| Compound | Symmetry | System | Theory | Remark | Result | experiment |
|---|---|---|---|---|---|---|
| CsLaZr2O6 | Amm2 | - | PBE | doubtful | m$_{e}$* 0.80 m₀ | - |
| Ga$_{2}$AlInP$_{4}$ | P-42m | 1 + 1 superlattice | PET-OMAD-S (machine-learned potential) | - | atomic volume 21.4 Å³ per atom | - |
| ZrTiO$_{4}$ (zirconium titanate) | P2$_{1}$2$_{1}$2 | - | MACE-MPA-0 (machine-learned potential) | - | atomic volume 11.8 Å³ per atom | - |
| In$_{2}$O$_{3}$ (indium sesquioxide) | P-3m1 | - | HSE06 | - | computed bandgap energy 2.14 eV | In2O3 (Ia-3): optical gap = 3.7 eV (roughly, the onset of strong absorption, above a weak onset, at an unstated temperature) |
| Nb$_{2}$Mo$_{3}$W$_{3}$ | R-3m | 1 + 1 superlattice | r2SCAN | - | atomic volume 16.3 Å³ per atom | - |
| MoTe$_{2}$ (molybdenum ditelluride) | - | 2D sheet, two layers, turned 180°, Te over a hollow | r2SCAN | - | CBM depth below vacuum 3.85 eV | - |
| CdZn3SeSTe2 | P3m1 | 3 + 3 superlattice | Stillinger-Weber (force field) | - | atomic volume 25.9 Å³ per atom | - |
| CsAlF$_{4}$ (cesium tetrafluoroaluminate) | I-4m2 | - | PBEsol | - | m$_{e}$* 0.53 m₀ | - |
| WSeTe | - | sheet, two layers, parallel, Se over a hollow | optB86b-vdW | doubtful | IP 4.12 eV | - |
| CoNiGeSi | Pm | 1 + 1 superlattice | PBE | - | density ρ 7.126 g cm⁻³; mean nearest-neighbour (NN) spacing 2.312 Å; unit-cell edge length a 5.342 Å; b-axis length 3.222 Å; lattice parameter c 5.912 Å; angle between the a and c axes of the conventional cell 90.28 degrees | - |
| PdPtCd4Zn2 | Pmm2 | 1 + 1 superlattice | PBE | - | formation enthalpy -0.20 eV atom⁻¹ | - |
| BiSbSTe$_{2}$ | - | 2D sheet, two layers, parallel, Te over S | PBE+D3 | - | computed bandgap energy 0.56 eV | - |
| SnO$_{2}$ (stannic oxide) | - | 2D sheet, two layers, turned 180°, O over Sn | PBE+D3(BJ) | doubtful | CBM depth below vacuum 5.93 eV | - |
| Co$_{2}$Ni$_{2}$Si$_{3}$Ge | Pm | 1 + 1 superlattice | MS2 | - | density of states N(E) averaged over approximately E$_{F}$ ± 0.4 eV 0.324 states/eV per atom | - |
| Sc$_{2}$TaNbRu$_{2}$Fe$_{2}$ | P4mm | 1 + 1 superlattice | PBE | - | magnetic moment 0.03 μB/atom | - |
| HfCo2 | Fd-3m | - | TPSS | - | atomic volume 13.1 Å³ per atom | volume = 13.68 Å³/atom (diffraction) |